Computed values

Al2In2PAsSb2 (Fmm2) by r2SCAN+D3(BJ) -> calculated band gap 0.65 eV
SrCuSn3 (I4mm), on the lattice of SrCuGe3 by HSE06 -> calculated band gap 0.00 eV
VNb$_{2}$ (I4/mmm, No. 139), fixed VMo$_{2}$ cell by MS2 -> calculated band gap 0.00 eV
Ba2LaRuO6 (R-3), -1% uniaxial strain along [0001] by mBJ (remark: not the ground state) -> calculated band gap 1.61 eV
SrSO4 (I41/amd) by HSEsol -> calculated band gap 7.54 eV
YGe$_{2}$NbO$_{8}$ (I$\bar{4}$, No. 82) by CAM-B3LYP -> calculated band gap 7.69 eV
ordered Mg$_{0.5}$Zn$_{0.5}$O (R3m, No. 160), uniaxial strain ∥ [11$\bar{2}$0]: -3% by PBEsol -> calculated band gap 1.54 eV [measured: Mg0.5Zn0.5O (alloy): band gap = 4.5 eV (film, metastable solid solution)]
Cd$_{2}$Zn$_{3}$S$_{2}$Te$_{3}$ (R3m, No. 160), +2.4% (0001) biaxial strain, out-of-plane dimension fixed by PBEsol (remark: doubtful: the gap is so narrow that the bands may be crossed or inverted) -> calculated band gap 0.14 eV
Ta$_{8}$ZrNb (P$\bar{1}$, No. 2) by HSE06 -> calculated band gap 0.00 eV
H (P6$_{3}$/mmc, No. 194) by TASK -> calculated band gap 12.16 eV [measured: H2 (solid, P63/mmc): optical gap = 11.1 eV (solid hydrogen, absorption edge, approximate)]
arsenopyrite-type IrN$_{2}$, uniaxial strain ∥ [100]: +0.75% by HSE06 -> calculated band gap 1.19 eV
wolframite-type ScNbO4 (P2/c), +2% uniaxial strain along [001] by AK13 -> calculated band gap 3.73 eV [measured: unstrained ScNbO4 (monoclinic wolframite-type, P2/c): band gap = 4.8 eV (powder, UV-vis diffuse reflectance)]